First-principles data

Within r2SCAN+rVV10, hexagonal K2CuZnSb2 in No. 187 is found to have a bulk modulus of 32 GPa.

Within DFT (r2SCAN), trigonal IrCuAl3 in No. 156 is found to have a formation energy of -0.66 eV/atom.

Within DFT (r2SCAN), monoclinic WMn2P12 in No. 15 is found to have a bulk modulus of 155 GPa.

Within Boltzmann equation in r2SCAN+rVV10, tetragonal AgAlGeSe4 in No. 82 is found to have a share of the lattice thermal conductivity that is tunnelling between modes at 300 K by the Boltzmann equation in r2SCAN of 3.13 %, a ratio of the best direction's lattice thermal conductivity to the worst's at 300 K by the Boltzmann equation in r2SCAN of 1.01, a lattice thermal conductivity in r2SCAN with dispersion forces at 300 K in the worst direction of 2.20 W/(m K), a mean width of the phonons, as a share of their frequency, at 300 K by the Boltzmann equation in r2SCAN of 1.90 % and a mean lattice thermal conductivity at 300 K by the Boltzmann equation in r2SCAN of 2.20 W/(m K).

Within derived from AMSET without the carriers' screening of phonons (r2SCAN's bands fitted to HSE06's, with spin-orbit coupling), and from the phonons' Boltzmann equation (r2SCAN), orthorhombic Ba3Al2Sb4 in No. 58 (temperature: 300) is found to have a peak figure of merit with holes at 900 K for the lattice scaled from 300 K of 0.59.

orthorhombic InAl2Sb3 in No. 36 was studied in r2SCAN+rVV10, where its volume equals 30.8 Å³/atom.

Li2Si2O5 in P21/c was studied in DFT (r2SCAN), where its magnetic moment equals 0.00 μB/atom.

tetragonal RuPt2 in No. 129 was studied in r2SCAN+rVV10, where its width of the hyperbolic range of photon energy equals 0.00 eV, its chroma C* equals 4, its lightness L* equals 90, its redness a* equals 0.00, its yellowness b* equals 4 and its least plasma energy over polarisations equals 5.23 eV.

hexagonal Laves phase MgCo2 was studied in DFT (r2SCAN), where its magnetic moment equals 1.07 μB/atom.

Within DFT (r2SCAN), trigonal Nd3ON2 in No. 164 is found to have a volume of 16.7 Å³/atom.

Cd4SeS3 in P-43m was studied in TASK, where its computed excess of the least direct gap over the band gap in TASK equals 0.00 eV.

Within r2SCAN, an upper bound, Sr3Pb2Ti6SnO18 in P3m1 is found to have a depth of the polar well of 13.8 meV per atom and a barrier to reversing the polarisation of 13.8 meV per atom.

Within hybrid DFT (HSE06), trigonal Y2CF2 in No. 164 (temperature: 300) is found to have a lattice thermal conductivity along c at 300 K by the Boltzmann equation in HSE06 of 4.08 W/(m K).

BaCaCu4O8 in Cmmm was studied in DFT (r2SCAN), where its magnetic moment equals 0.00 μB/atom.

Within DFT (r2SCAN), tetragonal Ba2TaO4 in No. 123 is found to have a contrast of the reflectance between polarisations at 633 nm of 2 points, a mean ε2 of the transitions between bands from 800 to 2500 nm of 6.5, a mean absorption of a small sphere in water from 700 to 1350 nm of 39.9 μm² per μm³ and a mean absorption of a small sphere in water from 400 to 700 nm of 5.3 μm² per μm³.

rhombohedral La3Sb5Te12 in No. 160 was studied in HSE06 with spin-orbit coupling, where its spin splitting at the conduction edge in HSE06 equals 131 meV, its Rashba coefficient of the conduction edge in HSE06 equals 3.11 eV Å, its share of Rashba's pattern in the conduction edge's spins in HSE06 equals 100 %, its share of the conduction edge's spins on one axis in HSE06 equals 50 %, its overall share of the conduction edge's spins on one axis in HSE06 equals 50 % and its valley splitting of the valence edge in HSE06 equals 0.000 meV.

The (001) surface of SrTi2O5 in Cmcm was studied in DFT (r2SCAN), where its surface energy equals 0.73 J/m2.

Within DFT (r2SCAN), cubic LuY6SbSe7 in No. 216 is found to have a width of the hyperbolic range of photon energy of 0.00 eV, a chroma C* of 21, a lightness L* of 39, a redness a* of 10, a yellowness b* of -19 and a least plasma energy over polarisations of 3.68 eV.

Tb2InGe2 in P4/mbm was studied in DFT (r2SCAN), where its volume equals 22.8 Å³/atom. When it is measured, the volume is 22.50 Å³/atom (120 K, diffraction).

rhombohedral AlTi4Si2N8 in No. 160 (wavelength: 555, thickness: 200) was studied in PBEsol, for the best-conducting or the mean polarisation, where its energy of the lowest plasmon for the best-conducting or the mean polarisation equals 1.78 eV.

orthorhombic KC4 in No. 71 was studied in r2SCAN+rVV10, quasi-harmonic to first order, where its mean linear thermal expansion at 300 K by r2SCAN equals 16.8 10⁻⁶/K, its mean linear thermal expansion from 300 to 1000 K by r2SCAN equals 18.3 10⁻⁶/K, its mean Grüneisen parameter at 300 K by r2SCAN equals 0.80 and its thermal pressure coefficient at 300 K by r2SCAN equals 0.86 MPa/K.

trigonal Cu2FeAlO4 in No. 164 was studied in r2SCAN+U, where its shear modulus equals 63 GPa and its Young's modulus equals 169 GPa.

Within DFT (r2SCAN), the monoclinic Sc2SnS5(001) surface in No. 12 is found to have a surface energy of 0.38 J/m2.

tetragonal FeAlN2 in No. 115 was studied in hybrid DFT (HSE06), where its computed least direct gap equals 2.67 eV.

Within DFT-PBEsol, Li2ZnGeSe4 in I-4 is found to have a magnetic moment of 0.00 μB/atom.

Within DFT (r2SCAN), ZrV2 in I41/amd is found to have a formation energy of 0.05 eV/atom.

monoclinic Be3SiO5 in No. 4 was studied in hybrid DFT (HSE06), where its computed least direct gap equals 8.29 eV.

the monoclinic CuTeSeI(001) surface in No. 14 was studied in r2SCAN+rVV10, where its ionization potential equals 5.47 eV.

rhombohedral ZnTa2O6 in No. 146 was studied in r2SCANh, where its computed band gap equals 4.77 eV. Measurements on ZnTa2O6 (Pbcn) find a band gap of 4.36 eV.

WC-type TaC in No. 187 was studied in DFT (r2SCAN), where its volume equals 11.6 Å³/atom. When TaC (Fm-3m) is measured, the volume is 11.04 Å³/atom (diffraction).

cubic RbCuTeS3 in No. 198 was studied in r2SCAN+rVV10, where its shear modulus equals 6.2 GPa and its Young's modulus equals 16.2 GPa.

hexagonal In4AsP3 in No. 186 was studied in an optimally tuned hybrid (PBE-based), where its tuned share of exact exchange at short range equals 22.0 % and its spread of the Wannier function that it's tuned on equals 3.64 Å².